Simulation summary

Task: estimate the HSE06 hybrid DFT result for wurtzite beryllium oxide.
Answer: calculated VBM–CBM gap 9.62 eV
In the lab, it shows a band gap of 10.6 eV.

Task: estimate the G0W0 with spin-orbit coupling result for trigonal AgAlS2 (silver aluminum sulfide) [P3m1, no. 156].
Answer: calculated VBM–CBM gap 3.07 eV
Experiment gives AgAlS2 (I-42d) a band gap of 3.19 eV (single crystal, 300 K, thermoreflectance).

Q: What does r2SCAN meta-GGA give for Ga2IrO5 [C2/c]?
A: The calculated VBM–CBM gap is 0.00 eV.

Task: estimate the HSE06 hybrid DFT result for LiSbO3 [Pnna].
Answer: calculated VBM–CBM gap 4.28 eV

Q: What does HSE06 hybrid DFT give for monoclinic FeLaGeO5 [C2/c, no. 15]?
A: The calculated VBM–CBM gap is 3.47 eV.

Task: estimate the HSE06 hybrid DFT result for LiMn2F9 [P321].
Answer: calculated VBM–CBM gap 5.14 eV

Task: estimate the r2SCAN meta-GGA result for tetragonal Rh2Li10H7 [P4/mmm, no. 123].
Answer: calculated VBM–CBM gap 0.00 eV

Task: estimate the r2SCAN meta-GGA result for monoclinic MnVYLuC3 [Cm, no. 8].
Answer: calculated VBM–CBM gap 0.00 eV

Task: estimate the r2SCAN+rVV10 result for trigonal Ge2Bi5 [P-3m1, no. 164].
Answer: calculated VBM–CBM gap 0.00 eV

Task: estimate the HSE06 hybrid DFT result for cubic NbAgF6 [Fm-3m, no. 225].
Answer: calculated VBM–CBM gap 4.53 eV

Task: estimate the HSE06 hybrid DFT result for monoclinic TiHfLa3LiO9 [P2_1/c, no. 14].
Answer: calculated VBM–CBM gap 5.22 eV

Task: estimate the HSEsol result for Pb2SbBr [R-3m].
Answer: calculated VBM–CBM gap 0.00 eV